crystal  symmetry  case  functional  remark  result  measured
NiTeSe  #156  (11-20) surface plane, 7.5 Å film  GGA-PBEsol  -  work function 4.80 eV  -
marcasite FeTe2  Pnnm  neutral Fe vacancy, 24-atom cell, Fe-rich  GGA-PBE  -  defect formation energy 1.19 eV  -
In2Al3Sb5  #160  (11-20) surface plane, 6.7 Å film  r2SCAN+D4  doubtful: it includes the strain energy of another functional's geometry  surface energy 0.65 J/m²  -
MoNi  -  (101) film, about 11 Å thick ({111} on the underlying cubic axes)  DFT-LDA  -  density of states within about 0.2 eV of the Fermi level 1.002 states/eV per atom  -
HfZrTiN3  P3m1  neutral C interstitial, 24-atom cell  GGA-PBE  -  density of states within about 0.4 eV of the Fermi level 0.293 states/eV per atom  -
NbW6  #12  (110) surface plane, 13.2 Å film  GGA-PBE  -  density of states within about 0.2 eV of the Fermi level 0.625 states/eV per atom  -
WMoS4  #8  sheet, 2 layers  HSE06@PBE  -  calculated smallest direct gap 2.203 eV  bulk Mo0.5W0.5S2 (alloy, 2H, P63/mmc): smallest direct gap = 1.94 eV (80 K, reflectance spectroscopy)
Sn2GeSi  #156  gallium-on-tin substitution (site 3 of 4), 1 in 16  GGA-PBEsol  -  density of states within about 0.4 eV of the Fermi level 0.131 states/eV per atom  -
HfTiSi2  Pmn21  (100) surface, 7.4 Å film  GGA-PBEsol  -  work function 3.83 eV  -
Hf2Ta3NbC6  Pm  neutral Hf vacancy (site 2 of 2), 24-atom cell, from the pure elements  vdW-DF2  doubtful: it includes the strain energy of another functional's geometry  defect formation energy 4.55 eV  -
YInN2  #129  (100) surface plane, 6.9 Å film  HSE06@PBE  -  ionization potential 4.57 eV  -
Cd5HgS6  #6  neutral missing cadmium atom (site 3 of 5), 24-atom cell, from the pure elements  MS2  doubtful: it includes the strain energy of another functional's geometry  defect formation energy 3.86 eV  -
In2GaAl2As5  R3m  -  GGA-PBEsol  doubtful: the gap is so narrow that the bands may be inverted  mean electron mass 0.03 electron masses  -
MgZnO2  #166  (11-20) surface plane, 7.5 Å film  GGA-PBEsol  -  ionization potential 4.76 eV  -
SnPbGe2Se4  #6  neutral missing lead atom, 32-atom cell  rVV10  -  mean outward shift of the defect site's first shell of neighbours -0.092 Å; largest shift of a host atom 1.097 Å  -
LiVF3  #161  -  GGA-PBEsol  -  hole mass (harmonic mean over directions) 4.335 m_e  -
HgZnS2  #156  neutral zinc antisite on the mercury site, 36-atom cell, from the pure elements  PET-OMAD-S (machine-learned potential)  -  defect formation energy -1.37 eV  -
CaGaGeH  #156  (11-20) surface plane, 10.4 Å film  r²SCAN  -  ionization potential 4.26 eV  -
Ga3AlAs4  #115  iron-on-gallium substitution (site 2 of 2), under +1% of biaxial strain in the (001) plane, 1 in 12  r2SCAN+rVV10  -  net spin moment of the cell 5 μB; largest spin moment on one atom 3.425 μB  -
CaSb2 (calcium diantimonide)  #11  (010) surface plane, 8.6 Å film  WC  doubtful  calculated band gap 0.00 eV  bulk CaSb2 (P21/m): band gap = 0 eV (a metal, no gap)
B1 caesium fluoride  -  (110) surface plane, 10.5 Å film  GGA-PBEsol  -  electron affinity 0.80 eV  -
fluorite-type titanium dihydride  -  -  DFT-LDA  -  density of states within about 0.4 eV of the Fermi level 0.457 states/eV per atom  -
TaWSi4  #65  (010) surface plane, 8.0 Å film  r²SCAN  -  density of states within about 0.2 eV of the Fermi level 0.329 states/eV per atom  -
Co2FeSi  #225  germanium-on-silicon substitution, 12.5% Ge  LDA (VWN)  -  net spin moment of the cell 42.01 μB; largest spin moment on one atom 2.701 μB  -
TiNbC2  #166  (11-20) surface plane, 9.3 Å film  GGA-PBEsol  -  work function 3.95 eV  -
InGaAl2N4  #111  neutral missing indium atom, 64-atom cell  r²SCAN  -  net spin moment of the cell 3 μB; largest spin moment on one atom 0.504 μB  -
Sr2TiSnO6  #123  -  GGA-PBE  -  calculated band gap 2.62 eV  -
WMoTe4  #187  scandium-on-molybdenum substitution, 1 in 4  rev-vdW-DF2  -  lattice constant a 3.564 Å; lattice constant c 14.05 Å; mean distance from the doped site to its 6 nearest neighbours 2.848 Å; change in volume per atom 1.514 %  -
Li2Cu2SeTe  #99  neutral tellurium antisite on the selenium site, 24-atom cell  HSE  -  calculated widest gap near the Fermi level 1.627 eV; calculated gap between filled and empty levels 1.627 eV  -
2H-WS2  P63/mmc  -  rev-vdW-DF2  -  lattice constant a 3.172 Å; lattice constant c 12.40 Å; density 7.620 g/cm³; mean distance to the nearest neighbour 2.417 Å; mean spacing of the layers 6.203 Å  a = 3.153, c = 12.323 Å (2H), density = 7.6 g/cm³
SiGe  #1  -  Tersoff (force field)  -  volume 19.5 Å³ per atom  -
beta-gallia  -  (100) surface plane, 17.9 Å film  RPBE  doubtful: it includes the strain energy of another functional's geometry  surface energy 0.31 J/m²  -